cubic bismuth stannate, pressure: 4.5 GPa
functional: DFT-PBEsol
lattice constant a: 10.54 Å
mass density: 8.707 g/cc
⟨dNN⟩: 2.119 Å
shortest O–neighbor distance in the first coordination shell: 2.058 Å
longest O bond length in the first coordination shell: 2.282 Å
relative volume variation: -2.497 %

BiSb (space group R3m)
functional: DFT-PBEsol
lattice constant a: 4.434 Å
cell length c: 11.36 Å
mass density: 8.520 g/cc
⟨dNN⟩: 3.008 Å
observed: BiSb (R-3m): density 8.392 g/cm³ (284.15 K, specific gravity of Bi-Sb alloy)

rhombohedral MgZnO2 (space group No. 166), biaxial ε∥ = +0.75%, (0001) plane
functional: DFT-PBE
lattice constant a: 3.065 Å
cell length c: 14.75 Å
mass density: 5.052 g/cc
⟨dNN⟩: 2.144 Å
shortest Mg–neighbor distance in the first coordination shell: 2.133 Å
longest Mg bond length in the first coordination shell: 2.133 Å

orthorhombic Mg3Zn5O8 (space group No. 38)
functional: DFT (LDA)
lattice constant a: 3.200 Å
b: 12.76 Å
cell length c: 8.977 Å
mass density: 4.782 g/cc
⟨dNN⟩: 1.948 Å

monoclinic Mg17La2Mn4 (space group No. 8)
functional: DFT-PBE
lattice constant a: 10.14 Å
b: 14.49 Å
cell length c: 8.641 Å
lattice angle β of the conventional cell: 125.1 °

hexagonal tungsten mononitride (space group No. 186)
functional: DFT-PBE
lattice constant a: 2.918 Å
cell length c: 6.459 Å
mass density: 13.79 g/cc
⟨dNN⟩: 2.005 Å
observed: WN (hexagonal, P-6m2): density 15940 kg/m³, or 15.94 g/cm³

Fe2AlO4 spinel (space group Fd-3m), +0.75% biaxial strain in the (111) plane
functional: DFT-PBEsol
lattice constant a: 8.280 Å
mass density: 4.744 g/cc
⟨dNN⟩: 1.872 Å
shortest O–neighbor distance in the first coordination shell: 1.792 Å
longest O bond length in the first coordination shell: 1.796 Å
ε⊥ (normal to the (111) plane): -0.742 %
observed: unstrained Fe2AlO4 (Fd-3m): a = 8.31 Å (powder XRD)

hexagonal PrCo6Cu3In2 (space group No. 194)
functional: DFT-PBE
lattice constant a: 4.992 Å
cell length c: 16.19 Å

trigonal MoSn4S10 (space group No. 164)
functional: rVV10
lattice constant a: 3.662 Å
cell length c: 29.14 Å
mass density: 4.374 g/cc
⟨dNN⟩: 2.585 Å
shortest Sn–neighbor distance in the first coordination shell: 2.601 Å
longest Sn bond length in the first coordination shell: 2.602 Å

orthorhombic Fe2Pt2PdNi3 (space group No. 25), uniaxially strained by -4.5% along [001]
functional: DFT-PBEsol
lattice constant a: 3.701 Å
b: 3.771 Å
cell length c: 7.100 Å
mass density: 13.15 g/cc
⟨dNN⟩: 2.535 Å
shortest Ni–neighbor distance in the first coordination shell: 2.511 Å

hexagonal TiMoS4 (space group No. 187), uniaxially strained by -1% along [1-100]
functional: rev-vdW-DF2
lattice constant a: 3.217 Å
cell length c: 12.13 Å
mass density: 4.129 g/cc
⟨dNN⟩: 2.413 Å
shortest S–neighbor distance in the first coordination shell: 2.410 Å
longest S bond length in the first coordination shell: 2.425 Å

cubic CuAlCr4S8 (space group No. 216), biaxial ε∥ = -1%, (111) plane
functional: DFT-PBE
lattice constant a: 9.921 Å
mass density: 3.776 g/cc
⟨dNN⟩: 2.310 Å
shortest S–neighbor distance in the first coordination shell: 2.282 Å
longest S bond length in the first coordination shell: 2.443 Å
ε⊥ (normal to the (111) plane): 0.767 %
observed: unstrained CuAlCr4S8 (F-43m): a = 9.941 Å (300 K, synchrotron powder XRD)

orthorhombic yttrium niobate (space group No. 65), pressure: 7.5 GPa
functional: DFT-PBE
lattice constant a: 6.860 Å
b: 7.030 Å
cell length c: 3.215 Å
mass density: 5.266 g/cc
⟨dNN⟩: 2.013 Å
shortest Y–neighbor distance in the first coordination shell: 2.198 Å
observed: YNbO4 (C2/c) at ambient pressure: density 5.52 g/cm³

monoclinic HfNbGe2Si2 (space group No. 5)
functional: DFT-PBE
lattice constant a: 5.048 Å
b: 8.680 Å
cell length c: 5.125 Å
mass density: 8.030 g/cc
⟨dNN⟩: 2.644 Å
lattice angle β of the conventional cell: 119.5 °

rhombohedral Ga8P7As (space group No. 146)
functional: DFT-PBEsol
lattice constant a: 9.452 Å
cell length c: 11.56 Å
mass density: 4.730 g/cc
⟨dNN⟩: 2.337 Å
shortest P–neighbor distance in the first coordination shell: 2.326 Å
longest P bond length in the first coordination shell: 2.412 Å

monoclinic PtPdNi2Ge4 (space group No. 6), biaxial ε∥ = +1%, (001) plane
functional: DFT-PBEsol
lattice constant a: 5.572 Å
b: 3.568 Å
cell length c: 5.911 Å
mass density: 10.03 g/cc
⟨dNN⟩: 2.400 Å
shortest Ni–neighbor distance in the first coordination shell: 2.375 Å

monoclinic Bi2Sc2Se3Te3 (space group No. 8), pressure: 6 GPa
functional: PBE+D3(BJ)
remark: doubtful
lattice constant a: 14.14 Å
shortest Se–neighbor distance in the first coordination shell: 2.703 Å
longest Se bond length in the first coordination shell: 3.191 Å

trigonal Sn2SSe3 (space group No. 164)
functional: PBE+D3(BJ)
lattice constant a: 3.798 Å
cell length c: 23.82 Å
mass density: 5.651 g/cc
⟨dNN⟩: 2.687 Å
shortest S–neighbor distance in the first coordination shell: 2.626 Å
longest S bond length in the first coordination shell: 2.626 Å

orthorhombic Ga3AlN2As2 (space group No. 35), biaxial ε∥ = -0.5%, (001) plane
functional: DFT-PBEsol
lattice constant a: 7.078 Å
b: 7.153 Å
cell length c: 5.105 Å
mass density: 5.320 g/cc
⟨dNN⟩: 2.097 Å
shortest Ga–neighbor distance in the first coordination shell: 2.060 Å

monoclinic CoAgAlAs (space group No. 6), biaxial ε∥ = -0.75%, (001) plane
functional: DFT-PBE
lattice constant a: 6.578 Å
b: 2.968 Å
cell length c: 6.689 Å
mass density: 7.185 g/cc
⟨dNN⟩: 2.446 Å
shortest Ag–neighbor distance in the first coordination shell: 2.643 Å

InMnO3 (space group P63/mmc), spins ferromagnetic
functional: DFT-PBEsol
lattice constant a: 3.361 Å
cell length c: 11.73 Å
mass density: 6.304 g/cc
⟨dNN⟩: 1.973 Å

cubic K2AgMnF6 (space group No. 225)
functional: PBE+U
lattice constant a: 8.651 Å

orthorhombic NaScSe2O6 (space group No. 62)
functional: DFT-r2SCAN
lattice constant a: 12.77 Å
b: 5.506 Å
cell length c: 8.156 Å
mass density: 3.729 g/cc
⟨dNN⟩: 1.818 Å
shortest Se–neighbor distance in the first coordination shell: 1.698 Å
observed: a = 12.807, b = 5.465, c = 8.141 Å (298 K, diffraction, on the paper's own axes)

orthorhombic GaAl2P3 (space group No. 21), biaxial ε∥ = -1%, (010) plane
functional: DFT-PBEsol
lattice constant a: 5.407 Å
b: 16.54 Å
cell length c: 5.405 Å
mass density: 2.976 g/cc
⟨dNN⟩: 2.355 Å
shortest Al–neighbor distance in the first coordination shell: 2.357 Å

WS2 (space group P21/c), -3% uniaxial strain along [001]
functional: DFT-PBEsol
lattice constant a: 6.051 Å
b: 6.000 Å
cell length c: 5.997 Å
mass density: 8.370 g/cc
⟨dNN⟩: 2.346 Å
shortest S–neighbor distance in the first coordination shell: 2.316 Å
observed: unstrained WS2 (hexagonal, P63/mmc): density 7.6 g/cm³ (298 K)

orthorhombic Zn2NBr (space group No. 62), biaxial ε∥ = -1.2%, (100) plane
functional: DFT-PBE
lattice constant a: 6.337 Å
b: 6.097 Å
cell length c: 7.680 Å
mass density: 5.029 g/cc
⟨dNN⟩: 2.078 Å
shortest N–neighbor distance in the first coordination shell: 1.882 Å

α-tin monoxide (space group No. 129), biaxial ε∥ = +1%, (001) plane
functional: PBE+D3(BJ)
lattice constant a: 3.875 Å
cell length c: 4.726 Å
mass density: 6.303 g/cc
⟨dNN⟩: 2.251 Å
shortest Sn–neighbor distance in the first coordination shell: 2.251 Å
longest Sn bond length in the first coordination shell: 2.251 Å
observed: unstrained SnO (B10 type, P4/nmm): a = 3.81, c = 4.82 Å; unstrained SnO (tetragonal, PbO (red) type, P4/nmm): density 6.4 g/cm³ (X-ray)

Sc2InGa3N6 (space group Pm), -1% biaxial strain in the (001) plane
functional: DFT-PBEsol
lattice constant a: 5.311 Å
b: 3.082 Å
cell length c: 7.627 Å
mass density: 6.623 g/cc
⟨dNN⟩: 2.128 Å
shortest Ga–neighbor distance in the first coordination shell: 2.068 Å

monoclinic Pb3Ti2SnO9 (space group No. 6), biaxial ε∥ = +2%, (001) plane
functional: DFT-PBEsol
lattice constant a: 5.827 Å
b: 4.038 Å
cell length c: 8.783 Å
mass density: 8.202 g/cc
⟨dNN⟩: 2.031 Å
shortest Ti–neighbor distance in the first coordination shell: 1.777 Å

GeSi3C (space group R3m), +2.4% biaxial strain in the (0001) plane
functional: DFT-PBE
lattice constant a: 3.694 Å
cell length c: 44.78 Å
mass density: 3.180 g/cc
⟨dNN⟩: 2.153 Å
shortest Si–neighbor distance in the first coordination shell: 1.911 Å
longest Si bond length in the first coordination shell: 2.431 Å

In6Sb5Bi (space group P-4m2)
functional: DFT-PBE
lattice constant a: 4.720 Å
cell length c: 19.99 Å
mass density: 5.618 g/cc
⟨dNN⟩: 2.884 Å

L12 Fe3Ga
functional: DFT-PBEsol
lattice constant a: 3.603 Å
mass density: 8.422 g/cc
⟨dNN⟩: 2.548 Å
shortest Ga–neighbor distance in the first coordination shell: 2.548 Å
longest Ga bond length in the first coordination shell: 2.548 Å
observed: a = 3.679 Å (diffraction)